Calculated properties

According to vdW-DF-cx, ordered In$_{0.5}$Al$_{1.5}$S$_{0.5}$Te$_{2.5}$ (No. 8) (at p = 1.5 GPa) has a theoretical band gap of 0.56 eV.
According to HSE03, ordered Hf$_{0.5}$Zr$_{0.5}$IrCoIn (No. 115) has a theoretical band gap of 0.00 eV.
At the rev-vdW-DF2 level, WSnS$_2$Se$_2$ (No. 156) shows a theoretical band gap of 0.00 eV.
Experimentally, unstrained MoC (phase not stated) has a band gap of 0 eV (a metal, no gap). At the BEEF-vdW level, MoC (molybdenum monocarbide) (No. 194) (at the lattice parameters of MoN) shows a theoretical band gap of 0.00 eV.
According to GW (G0W0 from r²SCAN), LiICl$_2$ (No. 194) has a theoretical band gap of 3.52 eV.
At the r²SCAN0 level, ordered PbSnS$_{1.5}$Te$_{0.5}$ (No. 8) (remark: doubtful) shows a theoretical band gap of 0.84 eV.
At the PBEsol+SOC level, UPdPt4 (F-43m) shows a theoretical band gap of 0.00 eV.
According to HSE06, MgAg$_2$SiTe$_4$ (No. 121) (-1.5% [110] uniaxial strain, lateral dimensions fixed) has a theoretical band gap of 1.43 eV.
At the r²SCAN+rVV10 level, Hf2SnSe4Te2 (C2/m) shows a theoretical band gap of 0.00 eV.
When In0.2Al0.8N (alloy, P63mc) is measured, the band gap is 4.24 eV (film, along c, 300 K, spectroscopic ellipsometry). According to N12, ordered In$_{0.2}$Al$_{0.8}$N (No. 44) has a theoretical band gap of 2.29 eV.
According to r²SCANh, SrSbS$_4$ (No. 2) has a theoretical band gap of 1.76 eV.
Measurements on YTaO4 (P2/c) find an optical gap of 5.1 eV (at an unstated temperature, from absorption and luminescence, on a powder). According to DD-r²SCANH, M'-YTaO4 (P2/c) (+3.6% shear strain between [010] and [001]) has a theoretical band gap of 6.67 eV.
According to r²SCAN+rVV10, C4H8N10O8 (P-1) (+1.6% biaxial strain in the (010) plane) has a theoretical band gap of 2.83 eV.
At the PBEsol level, Sr4Pb3O10 (I4/mmm) shows a theoretical band gap of 0.00 eV.
At the r²SCAN level, ordered LaGe$_{0.25}$Si$_{0.75}$ (No. 25) (-0.75% (001) biaxial strain) shows a theoretical band gap of 0.00 eV.
At the HSEsol level, PbSn2HgSe4 (P2/m) shows a theoretical band gap of 0.00 eV.